compound	symmetry	system	method	remark	result	experiment
HgZnS2	R3m	(11-20) surface, 6.0 Å film	PBE	-	surface energy σ 0.26 J m-2	-
CaCd2C3N6	C2/m	-	r2SCAN	-	lattice parameter along the a axis 6.218 Å; b-axis length 10.76 Å; c-axis length 5.325 Å; conventional-cell β 112.9 deg	-
LaNi2Ge2	I4/mmm	-	PBE	-	density of states N(E) averaged over approximately E_F ± 0.2 eV 0.781 states/eV per atom	-
ordered Hf0.75Zr0.25Ge0.5Si1.5	C2	-	PET-OMat-S (machine-learned potential)	-	bulk modulus B_0 124 GPa	-
Rb4MoS4	P-43m	v_Rb⁰ center, supercell size: 36 atoms	PBE	doubtful: the moment doesn't fit the electron count, so bands are partly filled on this k-mesh	net spin magnetisation per cell 5.768 μ_B; max. atomic spin moment m_s 1.520 μ_B	-
B4N3As	Pmm2	Ge substituting for B (next to 4 N), 12.5% Ge	r2SCAN	-	density of states N(E) averaged over approximately E_F ± 0.4 eV 0.111 states/eV per atom	-
Lu2Pd2In	-	(100) slab, roughly 8 angstroms thick, using the ordered phase's crystallographic axes	PBEsol	-	electron work function 3.45 eV	-
rutile SnO2	P42/mnm	(100) surface, 11.9 Å film	PW91	-	VBM depth below vacuum 8.13 eV	SnO2 (rutile, P42/mnm): ionisation energy = 8.5 eV
Ti5SiN8	I-4	neutral N interstitial, 28-atom cell	PBE	doubtful	net spin magnetisation per cell 1 μ_B	-
HfZrSi2	P21/m	-	MACE-MPA-0 (machine-learned potential)	-	G_H 102.6 GPa; E_VRH 251.2 GPa	-
Li5Mg	P-62m	(10-10)-oriented surface, 4.6 Å thin film	PBE	-	density of states N(E) averaged over approximately E_F ± 0.2 eV 0.577 states/eV per atom	-
BiSbTe3	R3m	two-dimensional (2D) nanosheet, 3 layers thick	PBE+D3(BJ)	-	energy of cleavage 0.48 J m-2	-
Ba2CaMoO6	Fm-3m	(110)-oriented surface, 6.0 Å thin film	PBE	-	calculated electronic band gap 2.51 eV	-
CoCu	P-6m2	(11-20)-oriented surface, 8.6 Å thin film	PBE	doubtful: it includes the strain energy of another functional's geometry	surface energy σ 2.40 J m-2	-
Ta2VC3	Immm	-	PBEsol	-	Debye temperature Θ_D from the average sound velocity 648.6 K	-
Hf3SSe5	R3	sheet, 1 layer	LDA	-	electron affinity χ 5.25 eV	-